DFT results

Re3FePdNi3 [P4mm] / DFT-HSE06 (remark: doubtful) / formation energy 0.06 eV per atom
AgNaTa2O6 [Amm2] / DFT-PBEsol / volume 12.3 Å³ per atom
In4N2PSb [Cm] / vdW-DF-cx / calculated band gap 0.00 eV
Hf2Pt2Co2ZnGa [P-4m2], +2.25% uniaxial strain along [110] / DFT-PBEsol / density of states within about 0.2 eV of the Fermi level 0.581 states/eV per atom / spin polarisation near the Fermi level -7.58 % / largest spin moment on one atom 0.852 μB / energy relative to the unstrained cell -2.423 meV/atom / uniaxial stress, positive in tension -1.867 GPa
C5H12Cl2N2Pd [P2_12_12_1], at 4.5 GPa / r²SCAN+rVV10 / lattice constant a 6.757 Å / lattice constant b 9.238 Å / density 2.567 g/cm³ / mean distance to the nearest neighbour 1.221 Å / shortest distance from Cl to its first shell of neighbours 2.157 Å / longest distance from Cl to its first shell of neighbours 2.740 Å [experimental value: C5H12Cl2N2Pd (P212121): a = 7.213, b = 10.595, c = 11.664 Å (150 K, diffraction, on the paper's own axes)]
CdGa4P4Se [R3m] / DFT-PBEsol / hole mass (harmonic mean over directions) 0.225 m_e
Ag2HgSnSe2Te2 [C2] / DFT-PBEsol / lowest optical phonon at the zone centre (negative if imaginary) 21.96 cm⁻¹
Ga4As3N [Pm-3m] / DFT-r2SCAN / bulk modulus 94 GPa
HgCd7S6Se2 [P3m1] / SOGGA11-X / calculated smallest direct gap 3.197 eV / median energy of the optical transitions 8.385 eV
HfAl8 [I4/mmm] / DFT-HSE06 / density of states within about 0.2 eV of the Fermi level 0.409 states/eV per atom
La2Hf2O5Se2 [I4/mmm], -1.5% biaxial strain in the (001) plane / DFT-r2SCAN / strain normal to the (001) plane 1.869 %
NaAg3HfTe4 [P-43m] / DD-r²SCANH / calculated smallest direct gap 3.276 eV